First-principles data

Cu1 Lu1 O2 [R-3m, No. 166] ((10-10) biaxial strain, ε = -1%) was studied in r2SCAN+D3(BJ)-ATM, where its calculated energy gap equals 2.85 eV. Co3 Mn4 Ni1 [Im-3m, No. 229] was studied in r2SCAN, where its DOS near EF (about ±0.4 eV) equals 0.656 states/eV per atom, its spin polarisation of the electronic states near the Fermi level equals 66.88 %, its Γ-point frequency of the computational cell's topmost phonon branch equals 314.9 cm-1, its highest spin magnetic moment among all atomic sites equals 3.289 Bohr magnetons and its ΔH_mix relative to NiMn (Pm-3m) and CoMn (Pm-3m) equals -18.90 meV per atom. Within HSE12, K1 Na2 P1 [Fm-3m, No. 225] is found to have a c44 of 17.49 GPa, a Hill-averaged Poisson ratio of 0.242, a vL (polycrystal) of 4.764 km/s, a transverse elastic wave velocity in the polycrystal of 2.780 km/s and a Debye temperature (elastic) of 322.2 K. Within RS-DDH, Au1 La1 O1 S1 [Cmme, No. 67] is found to have a calculated energy gap of 1.67 eV. Within BEEF-vdW, LaCu2Zn2 [I4/mmm] is found to have a DOS near EF (about ±0.2 eV) of 0.689 states/eV per atom, an isotropic shear modulus μ (Hill approximation) of 13.34 GPa, an E_VRH of 37.56 GPa, a c11 of 79.82 GPa, a c12 of 58.79 GPa and a c13 of 63.58 GPa. B4 Hf1 Sc1 [P6/mmm, No. 191] (superlattice, 2/2 stacking) was studied in r2SCAN+rVV10, where its formation energy per atom equals -1.02 eV atom⁻¹. Al1 As2 B4 Sb3 [Imm2, No. 44] was studied in HSE06, where its calculated energy gap equals 0.00 eV. Measurements on unstrained WS2 (C7, P63/mmc) find a density of 7.5 g/cm³. Measurements on unstrained WS2 (P63/mmc) find a = 3.158, c = 12.34 Å (single crystal, X-ray diffraction). 2H-tungsten disulfide ((0001) biaxial strain, ε = -0.75%) was studied in r2SCAN+D3(BJ), where its lattice constant a equals 3.145 Å, its unit-cell parameter c equals 12.43 Å, its theoretical density equals 7.734 g/cm3, its mean nearest-neighbor separation equals 2.400 Å, its shortest S nearest-neighbour distance equals 2.400 Å and its first-shell S bond distance (max.) equals 2.400 Å. As4 Cd1 Li4 Mg2 Zn1 [I-42m, No. 121] was studied in HSE06, where its calculated energy gap equals 1.70 eV. Ca1 Hf1 N2 [I41/amd, No. 141] was studied in PBEsol, where its lowest optical phonon frequency at Γ (imaginary shown as negative) equals -181.4 cm-1. Within HSE06+D3(BJ), SnPtS2Se2 [C2/m] (+1.6% uniaxial strain along [001]) is found to have a calculated energy gap of 0.83 eV. 2H-CuGaO2 [P63/mmc] was studied in mBEEF, where its energy relative to the R-3m phase equals 0.90 meV per atom. As measured, Al1 O4 W1 (C2/m) has a volume of 9.78 Å³/atom (diffraction). Al1 O4 W1 [P21/c, No. 14] was studied in PET-OMAD-S (machine-learned potential), where its volume per atom equals 10.1 Å³ per atom. AgMnCdAlO4 [I-4] was studied in mBEEF, where its highest spin magnetic moment among all atomic sites equals 4.487 Bohr magnetons and its ΔH_mix relative to AgCd2AlO4 (I-42m) and AgMn2AlO4 (I-42m) equals -8.861 meV per atom. Within r2SCAN, Al2 Br1 I1 Te2 [Cm, No. 8] (remark: doubtful) is found to have an electron effective mass m* of 0.36 m₀. Within GW (G₀W₀@HSE06), Ag1 Cl6 Cs1 Sn1 [P312, No. 149] (+2.25% shear, axes [11-20] and [1-100]) is found to have a calculated smallest valence-to-conduction band gap at the same k-point of 4.909 eV. TiCu4Al [F-43m] was studied in HSEsol, where its calculated energy gap equals 0.00 eV. Cd2 Cl3 I3 [C2, No. 5] was studied in DD-PBE0, where its calculated energy gap equals 4.61 eV. Ga3AlB3N7 [R3m] (at 8 GPa) was studied in PBEsol, where its calculated energy gap equals 2.60 eV. Within HSE06+BSE, Cs2GeF2Cl4 [I4/mmm] is found to have a lowest direct exciton binding energy of 1.759 eV, a spectral position of the lowest-energy bright exciton of 3.495 eV and a refractive index n at 589 nm with electron-hole interaction of 1.739. Within SG4, Ga1 Y2 Zn1 [Immm, No. 71] is found to have a volume per atom of 21.9 Å³ per atom. Ba1 Bi2 Ca1 I2 O4 [Amm2, No. 38] was studied in rSCAN (remark: doubtful: it includes the strain energy of another functional's geometry), where its ΔH_mix relative to CaBiO2I (Cmcm) and BaBiO2I (Cmcm) equals 12.23 meV per atom. Within PBEsol, Hf1 Ni1 Ru1 Zn1 [Pmmm, No. 47] is found to have a lowest optical phonon frequency at Γ (imaginary shown as negative) of 137.6 cm-1, a λe-ph of 0.107 and a conduction-electron mean free path at 300 K of 24.06 nm. Ti2IrNiCu2Al2 [P-4m2] was studied in HSE06, where its DOS near EF (about ±0.2 eV) equals 0.478 states/eV per atom.